First-principles data

Crystal, Symmetry, observed, Method, Enthalpy of formation [eV/atom]
PbMg2F6, P-31m, -, r²SCAN+rVV10, -3.4
HfTi3O8, P-1, -, DFT-r2SCAN, -3.4
Sr3PbO4, "Pmn2_1, no. 31", -, DFT-r2SCAN, -2.5
Ta5NbC6, "C2/m, no. 12", -, DFT-PBEsol, -0.7
Zr2CuAl5, "P4/mmm, no. 123", -, DFT-r2SCAN, -0.5
gamma-InSe, R3m, formation enthalpy -118 kJ/mol (at 298 K), r²SCAN+rVV10, -0.7
LuSc15Ge16O56, "R-3m, no. 166", -, DFT-r2SCAN, -2.8
MgRu2Sb, Fm-3m, -, r²SCAN+rVV10, -0.2
LiEuCu2Ge2, P-3m1, -, DFT-r2SCAN, -0.4
ZrFeP, "Pnma, no. 62", -, vdW-DF-cx, -1.2
TmNiC2, Amm2, -, DFT-r2SCAN, -0.5
CuCrO4 (copper(II) chromate), "Cmcm, no. 63", -, r²SCAN+U+rVV10, -1.3